DFT results

## C49 zirconium disilicide
DFT-r2SCAN results
volume: 16.8 Å^3/atom
measured: volume = 16.71 Å³/atom (diffraction)

## Y2SiSe in Cmcm
DFT-r2SCAN results
volume: 22.9 Å^3/atom

## SrMg₄Sn₂ in P4₂/mnm
DFT-r2SCAN results
volume: 26.3 Å^3/atom

## Sr₃AgZn in P2₁/m
DFT-r2SCAN results
volume: 35.5 Å^3/atom

## Ta₃Ni₇ in P-1
r2SCAN+rVV10 results
volume: 12.3 Å^3/atom

## CaCo2Si2 in I4/mmm
DFT-r2SCAN results
volume: 14.8 Å^3/atom

## quadruple perovskite SrCu₃Sn₄O₁₂
r2SCAN+U results
volume: 11.4 Å^3/atom

## metallic rhodium in Pm-3m
DFT-r2SCAN results
volume: 15.8 Å^3/atom
measured: Rh (Fm-3m): volume = 13.75 Å³/atom (diffraction)

## Rb₂BaOsO₆ in R-3
DFT-r2SCAN results
volume: 17.6 Å^3/atom

## TlMn2S4 in P2/m
HSEsol results
volume: 22.6 Å^3/atom

## CsLuCdTe₃ in Cmcm
r2SCAN+rVV10 results
volume: 36.1 Å^3/atom
measured: volume = 36.40 Å³/atom (293 K, diffraction)

## SrZn2O3 in Cmc21
HSEsol results
volume: 13.8 Å^3/atom

## CdGaSbTe in R3m
r2SCAN+rVV10 results
volume: 31.4 Å^3/atom

## InBi in F-43m
r2SCAN+rVV10 results
volume: 37.8 Å^3/atom
measured: InBi (P4/nmm): volume = 29.88 Å³/atom (diffraction)

## YTa3O9 in P21/m
r2SCAN+rVV10 results
volume: 12.2 Å^3/atom

## Cs3MgH5 in I4/mcm
r2SCAN+rVV10 results
volume: 23.7 Å^3/atom
measured: volume = 24.90 Å³/atom (diffraction)

## Au₂Sb₃ in R-3m
r2SCAN+D4 results
volume: 24.0 Å^3/atom

## PdAsSe in P2₁3
DFT-r2SCAN results
volume: 19.3 Å^3/atom
measured: volume = 18.87 Å³/atom (diffraction)

## ordered Sc₀.₂₅Al₀.₇₅N in Cm
DFT-r2SCAN results
volume: 11.3 Å^3/atom

## Y₂PbTe in I4₁/amd
r2SCAN+rVV10 results
volume: 30.0 Å^3/atom

## Ca₂ScMn₆Si₆ in I4/mmm
DFT-r2SCAN results
volume: 16.8 Å^3/atom

## MgZn2-type Na₂Ba
DFT-r2SCAN results
volume: 47.1 Å^3/atom
measured: volume = 47.33 Å³/atom (diffraction)

## SrDy₃Mn₄Si₄ in P4mm
DFT-r2SCAN results
volume: 20.3 Å^3/atom

## MgTi₃N₄ in Pm-3m
DFT-r2SCAN results
volume: 9.5 Å^3/atom